{"formula": "InGaS2", "sg": "R3m", "case": "sheet, 2 layers", "xc": "PBE+D3(BJ)", "mean nearest-neighbour distance [Å]": 2.445, "z_max − z_min of the atomic positions [Å]": 12.86, "mean interlayer spacing ⟨d⟩ [Å]": 7.928}
{"formula": "GaAlN₂", "sg": "P3m1, No. 156", "case": "neutral vacancy on the Al sublattice (site 1 of 3), pure-element reservoirs, 48-atom supercell", "xc": "PET-OMat-S (machine-learned potential)", "energy of formation [eV]": 8.45}
{"formula": "ScTaO₄", "sg": "I4̄m2, No. 119", "xc": "MACE-MPA-0 (machine-learned potential)", "single-crystal elastic constant C44 [GPa]": 40.72, "polycrystalline Poisson's ratio ν (Hill average)": 0.349}
{"formula": "KYS₂", "sg": "R3̄m, No. 166", "case": "(112̄0) surface plane, 8.1 Å thick layer", "xc": "HSE06@PBE", "calculated Eg [eV]": 3.66, "observed": "KYS2 (R-3m): band gap 4.01 eV (doped, band edge in photoluminescence excitation)"}